According to ωB97X, Hg5ZnSe5Te [P3] (at the lattice parameters of Cd5ZnSe5Te) has a calculated lowest direct bandgap of 4.209 eV.
According to hybrid DFT (HSE06), Ga2Al4N3P3 [Cm] (-2% biaxial strain in the (100) plane) has a calculated lowest direct bandgap of 1.101 eV, a strain-induced change in total energy of 10.05 meV per atom and a ⟨σ∥⟩ (tension positive) of -5.310 GPa.
At the GW (G0W0 from HSE06) level, Hf2Pd2GaBi [P-4m2] shows a calculated lowest direct bandgap of 0.561 eV.
At the DFT (LDA) level, C8H4F2O2 [C2/c] (remark: doubtful: it relaxed to a cell whose proportions differ from the given one's by over 8%) shows a calculated lowest direct bandgap of 3.741 eV.
At the DD-RSH-CAM level, C10H16N2O2 [P-1] (at 1 GPa) shows a calculated lowest direct bandgap of 6.032 eV.
According to BLYP, Ca5Bi2O2 [P4/mmm] ((001) biaxial strain, ε = +1.2%) has a calculated lowest direct bandgap of 0.881 eV.
At the r2SCAN+D3(BJ) level, C10H12N2 [P21/c] (at 0.5 GPa) shows a calculated lowest direct bandgap of 4.205 eV.
According to PBEsol+D3(BJ), AuGaS2 [P4_2/m] (at the lattice parameters of AuAlS2) has a calculated lowest direct bandgap of 3.166 eV.
According to HISS, HgI2 [C2/m] (at the lattice parameters of CdI2) has a calculated lowest direct bandgap of 2.223 eV. When unstrained HgI2 (P42/nmc) is measured, the band gap is 2.13 eV.
According to r2SCAN+rVV10, MnSe [P-3m1] ((0001) biaxial strain, ε = +2%) has a calculated lowest direct bandgap of 1.878 eV. When MnSe (F-43m) is measured, the band gap is 3.4 eV (film).
According to QSGW, inverse perovskite Ca3SnO ((110) biaxial strain, ε = +1.5%) has a calculated lowest direct bandgap of 0.777 eV.
At the DFT (r2SCAN) level, YTaO4 [Cmc2_1] ([001] axis strained uniaxially by +1.5%) shows a calculated lowest direct bandgap of 4.284 eV. In the lab, unstrained YTaO4 (C2/c) shows an optical gap of 5.0 eV (single crystal, absorption edge from Tauc plots of polarized transmittance).